{"compound": "Cd12W", "space_group": "Im-3", "method": "MACE-MPA-0 (machine-learned potential)", "cell volume per atom [Å³/atom]": 22.2}
{"compound": "IrGe2", "space_group": "C2/m", "method": "TM", "theoretical bandgap energy [eV]": 0.00}
{"compound": "Sn5S7", "space_group": "P-3m1", "method": "r2SCAN+rVV10", "theoretical bandgap energy [eV]": 0.00}
{"compound": "MgTlSbBr6", "space_group": "P312", "system": "at 1 GPa", "method": "PBEsol", "hole effective mass (harmonic mean over directions) [m0]": 1.685}
{"compound": "PdCaO3", "space_group": "P63/mmc", "method": "r2SCAN", "cell volume per atom [Å³/atom]": 12.6}
{"compound": "AgKC2N2", "space_group": "R-3m", "method": "PBEsol", "hole effective mass (harmonic mean over directions) [m0]": 2.713}
{"compound": "RuScBa2O6", "space_group": "Fm-3m", "method": "PBEsol+DMFT", "remark": "not the ground state", "long-time d-shell moment in the paramagnet (maximum over sites) [Bohr magnetons]": 2.316, "instantaneous d-shell moment (maximum over sites) [Bohr magnetons]": 2.638}
{"compound": "C16H28N2O2Zn", "space_group": "C2", "method": "LDA", "remark": "doubtful: the cell isn't fully relaxed", "cell volume per atom [Å³/atom]": 7.9, "expt.": "volume = 8.84 Å³/atom (110 K, diffraction)"}
{"compound": "cementite-type Cr3C", "method": "PBEsol", "ΔHf [eV/atom]": -0.16}
{"compound": "C10H4Br2N4S4", "space_group": "P21/c", "system": "at 1 GPa", "method": "r2SCAN+D3(BJ)", "lowest ω_opt(Γ) (< 0 if imaginary) [cm^-1]": 35.56}
{"compound": "ReMo3Se4Te4", "space_group": "Pm", "system": "+0.5% uniaxial strain along [010]", "method": "r2SCAN+rVV10", "electronic density of states near the Fermi level (within about 0.4 eV) [states/eV per atom]": 0.280, "energy difference ΔE with respect to the unstrained lattice [meV per atom]": 0.269, "σ_uniaxial (tensile > 0) [GPa]": 0.549}
{"compound": "AlAg2AuSc4", "space_group": "R-3m", "system": "on the lattice of Sc4AuAg2In", "method": "r2SCAN", "electronic density of states near the Fermi level (within about 0.2 eV) [states/eV per atom]": 0.735, "G_Hill [GPa]": 33.58, "Young's modulus E in the Hill approximation [GPa]": 88.46, "C11 [GPa]": 134.3, "C12 [GPa]": 60.98, "C13 [GPa]": 45.21}